## ordered Ta0.2Nb0.8N in R-3m, 16 GPa
r²SCAN+rVV10 results
volume: 10.4 Å³/atom

## SrAl2ZrO6 in Imm2, +1.6% biaxial strain parallel to (001)
DFT-PBE results
longest distance from Al to its first shell of neighbours: 2.119 Å
strain normal to the (001) plane: -0.858 %

## Al2AsBi in P-4m2
DFT-PBEsol results
shear modulus (Hill average): 28.84 GPa
Young's modulus (Hill average): 73.49 GPa
elastic constant C11: 100.9 GPa
elastic constant C12: 22.24 GPa
elastic constant C13: 40.30 GPa
elastic constant C33: 80.27 GPa

## B2 MgAg
DFT-PBE results
density of states within about 0.2 eV of the Fermi level: 0.280 states/eV per atom
mean Fermi velocity: 12.72 10⁵ m/s

## ordered AlAs0.5Sb0.5 in P-4m2
MACE-MPA-0 (machine-learned potential) results
shear modulus (Hill average): 28.29 GPa
Young's modulus (Hill average): 73.39 GPa
elastic constant C11: 102.1 GPa
elastic constant C12: 27.54 GPa
elastic constant C13: 48.91 GPa
elastic constant C33: 88.26 GPa

## SiO2 in P6_222
DFT-PBEsol results
formation energy: -2.88 eV/atom
measured: SiO2 (P3121): formation enthalpy -910.9 kJ/mol (298 K, Kubaschewski thermochemical tables)

## TlTaO3 in Pbcm
PBEsol+U results
computed band gap: 3.02 eV

## BaSrZr2O6 in P4/mmm, (001) plane strained biaxially by -4.5%, remaining dimensions unchanged
rigid-ion Morse (force field) results
energy relative to the unstrained cell: 104.3 meV/atom
mean in-plane stress, positive in tension: -29.37 GPa